{"formula": "indium arsenide (InAs)", "case": "Ge substitutional on As (Ge_As), 1 out of 16", "xc": "B3LYP", "largest single-site spin moment (m_max) [μB]": 0.232}
{"formula": "Mg3CdS4", "sg": "R3m", "case": "In substituting for Cd, under -1.5% of biaxial strain in the (111) plane, 1 in 4", "xc": "r²SCAN", "largest single-site spin moment (m_max) [μB]": 0.254}
{"formula": "Zn3SSeTe", "sg": "P3m1", "case": "neutral vacancy on the Zn sublattice (V_Zn) (next to 1 S and 3 Se), 36-atom supercell", "xc": "GGA-PBE", "largest single-site spin moment (m_max) [μB]": 0.000}
{"formula": "TiVO3", "sg": "R3c", "xc": "GGA-PBEsol", "largest single-site spin moment (m_max) [μB]": 2.077}
{"formula": "PbFCl-type samarium oxychloride", "xc": "HSE06+D3(BJ)-ATM", "largest single-site spin moment (m_max) [μB]": 4.887}
{"formula": "Ni9Al2Ge", "sg": "P-3m1", "xc": "r²SCAN", "largest single-site spin moment (m_max) [μB]": 0.272}
{"formula": "CdMnSe2", "sg": "Cm", "xc": "GGA-PBEsol", "largest single-site spin moment (m_max) [μB]": 4.021}
{"formula": "BaSrCuO3(100) surface", "sg": "Pmmn", "case": "7.4 Å thick film", "xc": "HSE", "largest single-site spin moment (m_max) [μB]": 0.689}
{"formula": "BaFe2P2O8", "sg": "P-1", "xc": "vdW-DF-C09", "largest single-site spin moment (m_max) [μB]": 3.554, "experiment": "BaFe2P2O8 (R-3): ordered moment = 5 μB (for Fe, powder neutron diffraction)"}
{"formula": "MgMnGe", "case": "(001) film, about 13 Å thick, with Al for the outermost Mg", "xc": "GGA-PBEsol", "largest single-site spin moment (m_max) [μB]": 2.109}
{"formula": "VOCl", "sg": "Pmmn", "xc": "r2SCAN+rVV10", "largest single-site spin moment (m_max) [μB]": 1.868, "experiment": "ordered moment = 1.3 μB (for V, 2 K, neutron powder diffraction)"}
{"formula": "Cs2MoTlF6", "sg": "Fm-3m", "case": "(110) surface, 10.1 Å film", "xc": "DFT-LDA", "largest single-site spin moment (m_max) [μB]": 2.487}
{"formula": "NdLaBr4", "sg": "C2/m", "case": "2D slab, layer number N = 1", "xc": "PBE+D3(BJ)", "largest single-site spin moment (m_max) [μB]": 3.460}
{"formula": "WMoS4", "sg": "P-6m2", "case": "Sb substitutional on Mo (Sb_Mo), 1 out of 4", "xc": "r2SCAN+D3(BJ)", "largest single-site spin moment (m_max) [μB]": 0.218}
{"formula": "gallium nitride (GaN)", "case": "neutral antisite Ga on the N sublattice (Ga_N), biaxial ε∥ = +0.75% on (0001), 36 atoms/cell", "xc": "GGA-PBE", "remark": "doubtful", "largest single-site spin moment (m_max) [μB]": 0.206}
{"formula": "SnGeSiN4", "sg": "Pm", "case": "neutral vacancy on the Ge sublattice (V_Ge) (site 1 of 2), 28-atom supercell", "xc": "rSCAN", "largest single-site spin moment (m_max) [μB]": 0.645}
{"formula": "NiSb2O4", "sg": "P42/mbc", "xc": "DFT-LDA", "remark": "not the ground state", "largest single-site spin moment (m_max) [μB]": 1.533}
{"formula": "AgCrTe2(11-20) surface", "sg": "R3m", "case": "6.2 Å thick film", "xc": "GGA-PBE", "largest single-site spin moment (m_max) [μB]": 3.205}
{"formula": "Mn2ZrSnO6", "sg": "R3", "xc": "GGA-PBE", "remark": "not the ground state", "largest single-site spin moment (m_max) [μB]": 4.445, "ΔH_mix relative to MnZrO3 (R3c) and MnSnO3 (R3c) [meV atom⁻¹]": 1.805}
{"formula": "Co2TiSnO6", "sg": "R3", "xc": "r2SCAN+rVV10", "largest single-site spin moment (m_max) [μB]": 2.576}
{"formula": "M'-dysprosium tantalate", "xc": "GGA-PBEsol", "remark": "not the ground state", "largest single-site spin moment (m_max) [μB]": 4.853}
{"formula": "rutile-type iron(II) fluoride", "xc": "r²SCAN", "largest single-site spin moment (m_max) [μB]": 3.683, "experiment": "ordered moment = 4 μB (for Fe, 23 K)"}
{"formula": "MnBi2Te4", "sg": "R-3m", "case": "2D slab, 2 layers thick", "xc": "r²SCAN", "largest single-site spin moment (m_max) [μB]": 4.342}
{"formula": "L12 CuNi3(111) surface", "case": "10.1 Å thick film", "xc": "GGA-PBE", "largest single-site spin moment (m_max) [μB]": 0.566}
{"formula": "MnBiSbTe4", "sg": "R3m", "xc": "DFT-LDA", "largest single-site spin moment (m_max) [μB]": 4.565}
{"formula": "ZnCuF4", "sg": "I4/mcm", "xc": "r²SCAN", "largest single-site spin moment (m_max) [μB]": 0.771}
{"formula": "TiSn2Se6", "sg": "P-3m1", "case": "In substitutional on Sn (In_Sn), 1 out of 8", "xc": "PBE+D3(BJ)", "largest single-site spin moment (m_max) [μB]": 0.051}
{"formula": "EuCo9Si2", "sg": "I41/amd", "xc": "GGA-PBEsol", "largest single-site spin moment (m_max) [μB]": 6.366}
{"formula": "HfVO4", "sg": "I-4m2", "xc": "GGA-PBEsol", "largest single-site spin moment (m_max) [μB]": 0.807}
{"formula": "L11 NiCu", "sg": "R-3m", "case": "(10-10) surface, 4.3 Å film", "xc": "GGA-PBEsol", "remark": "doubtful", "largest single-site spin moment (m_max) [μB]": 0.567}
{"formula": "GaAl2PAs2", "sg": "P3m1", "case": "neutral vacancy on the Ga sublattice (V_Ga), 24-atom supercell", "xc": "r²SCAN", "largest single-site spin moment (m_max) [μB]": 0.216}
{"formula": "Pt4SeS7", "case": "Br substitutional on S (Br_S) (site 1 of 3) in a sheet, 1 out of 21", "xc": "LAK", "largest single-site spin moment (m_max) [μB]": 0.122}